First-principles data

Q: What does PET-OMat-S (machine-learned potential) give for Ru2W5MoC2N2 in C2, #5?
A: The bulk elastic modulus is 303 GPa.

Q: What does PBEsol give for calcite-type ScBO3 in R-3c?
A: The lowest optical phonon frequency at Γ (imaginary shown as negative) is 175.2 cm-1, the mean phonon thermal conductivity κ_ph at a temperature of 300 K is 15.14 W/m·K, the lattice thermal conductivity perpendicular to the c axis at 300 K is 15.68 W/m·K, the lattice thermal conductivity κ_L along c at 300 K is 14.07 W/m·K and the mean phonon thermal conductivity κ_ph at 300 K, excluding phonon-isotope scattering is 15.27 W/m·K.
When ScBO3 (R-3c) is measured, the thermal conductivity is 23 W/(m K) (along c, 300 K, absolute steady-state longitudinal heat flow).

Q: What does PBEsol give for Ba2KSbO in P4/mmm, #123?
A: The bulk elastic modulus is 40 GPa.

Q: What does PBEsol give for Zn3Cd2S3Se2 in Imm2, #44 (+3% biaxial strain parallel to (010), zero out-of-plane strain)?
A: The lowest optical phonon frequency at Γ (imaginary shown as negative) is 45.58 cm-1.

Q: What does HSE06 give for PdMoTiHf in F-43m, #216?
A: The c44 is 66.56 GPa, the ν (Hill average) is 0.305, the polycrystalline P-wave velocity is 5.124 km s⁻¹, the polycrystalline transverse sound velocity is 2.712 km s⁻¹ and the elastic Debye temperature θ_D is 353.9 K.

Q: What does r2SCAN give for cubic CdF2 (-1.5% uniaxial strain parallel to [111]) (remark: doubtful: two programs disagree under PBEsol)?
A: The mean phonon thermal conductivity κ_ph at a temperature of 300 K is 5.210 W/m·K, the lattice thermal conductivity perpendicular to the c axis at 300 K is 5.051 W/m·K, the lattice thermal conductivity κ_L along c at 300 K is 5.526 W/m·K and the mean phonon thermal conductivity κ_ph at 300 K, excluding phonon-isotope scattering is 5.229 W/m·K.
In experiments on unstrained CdF2 (Fm-3m), the thermal conductivity is 4.4 W/(m K) (300 K, steady-state longitudinal heat flow) and the thermal conductivity is 4.3 W/(m K) (300 K).

Q: What does r2SCAN give for MoNb2W3 in P4/mmm?
A: The atomic volume is 16.5 Å³/atom.

Q: What does DD-r2SCANH give for Be2Zn3CdSe2Te4 in C2?
A: The calculated minimum vertical band gap is 2.505 eV.

Task: estimate the PET-MAD-S 1.6+D3(BJ) (machine-learned potential) result for ScInO3 in R32, #155.
Answer: bulk elastic modulus 183 GPa

Q: What does r2SCAN give for Mg3HgS3Te in R3m, #160?
A: The electron effective mass m* is 0.17 m₀.

Q: What does PBEsol give for CdHgZn2Se4 in P3m1 (at 2 GPa)?
A: The lowest optical phonon frequency at Γ (imaginary shown as negative) is 16.85 cm-1.

Task: estimate the PBEsol result for W5Nb3 in P-4m2.
Answer: lowest optical phonon frequency at Γ (imaginary shown as negative) 86.81 cm-1, phonon-limited in-plane resistivity ρ_ab at 300 K 47.51 μΩ cm, phonon contribution to the c-axis resistivity at 300 K 44.33 μΩ cm, electron-phonon coupling constant λ 0.699 and electron mean free path λ (300 K) 3.070 nm